First-principles data

Formula  Space group  System  Method  E_f [eV atom⁻¹]  experiment
rhombohedral La-Pd-Pt-Bi compound La₂PdPtBi₂  R3m  -  HSE06  -1.2  -
RhCdH  P4/mmm  -  r2SCAN  -0.1  -
monoclinic cadmium cobalt manganese oxide CdCo₂Mn₃O₈  C2/m  -  r2SCAN  -1.7  -
AuCl  I41/amd  -  r2SCAN  -0.3  formation enthalpy = -35 kJ/mol (298 K, thermochemical tables)
LiAuIn2Se4  C2/m  -  r²SCAN+rVV10  -0.7  -
cubic uranium osmium silicide U₄Os₇Si₆  Im3̄m  -  r2SCAN  -0.6  -
hexagonal lutetium gallium oxide LuGaO₃  P6₃/mmc  -  HSE06  -2.8  -
HfAs2O6F2  P-3  -  r²SCAN+rVV10  -2.3  -
anti-NiAs-type BRh  -  spin-unpolarized  r2SCAN  -0.2  -
BiHgS2Br  C2/m  -  r2SCAN  -0.4  -
cubic gold antimonide Au₃Sb  Pm3̄m  -  r2SCAN  0.1  -
cinnabar (HgS)  -  -  r²SCAN+rVV10  -0.2  formation enthalpy = -58.2 kJ/mol (α (cinnabar), 298 K)
orthorhombic barium silver neptunium nitride BaAgNpN₃  Cmcm  -  r2SCAN  -0.7  -
monoclinic Mn-Ni-Zn compound Mn₂Ni₄Zn  P2/m  -  r2SCAN  -0.2  -
cubic lutetium mercury fluoride LuHgF₃  Pm3̄m  -  HSE06  -3.2  -
V3Os5Si  P-31m  -  r2SCAN  -0.3  -
monoclinic lithium iron aluminum oxide LiFe₄AlO₈  C2/m  -  r2SCAN  -2.0  -
Mn5Sb3O16  P-1  -  r²SCAN+rVV10  -1.9  -
hexagonal ordered Cs₀.₅Rb₀.₅Au  P6₃/mmc  -  PBE  -0.3  -
Cs2InCl5  Pnma  -  r²SCAN+rVV10  -2.0  -
tetragonal cobalt iron fluoride CoFeF₆  P4/mmm  -  r²SCAN+U  -2.4  -
monoclinic rubidium vanadium technetium oxide RbVTcO₅  C2/c  -  r²SCAN+U  -2.1  -
monoclinic FI  C2/c  -  r2SCAN  -0.7  -
orthorhombic NO₂TiY  P2₁2₁2₁  -  HSE06+D3  -3.0  -
rhombohedral BBiO₃  R3m  -  HSE06+D3  -1.9  -
Mn6ZnSiC2  Fm-3m  -  r2SCAN  -0.1  -
orthorhombic barium nickel sulfide BaNiS₂  Cmcm  -  r²SCAN+rVV10  -1.4  -
monoclinic hafnium vanadium nickel silicide Hf₃VNi₂Si₄  Cm  -  r2SCAN  -0.8  -
cubic strontium chromium molybdenum oxide Sr₂CrMoO₆  Fm3̄m  -  PBE  -2.5  -
Ruddlesden-Popper Al₂La₂O₇Sr  I4/mmm  -  r²SCANh  -3.5  -
tetragonal calcium oxide CaO  P4₂/mnm  -  r2SCAN  -3.0  CaO (cubic, Fm-3m): formation enthalpy = -635.1 kJ/mol, or -3.291 eV/atom (298 K)
cubic Ca-Rh compound CaRh  Pm3̄m  -  r2SCAN  -0.3  -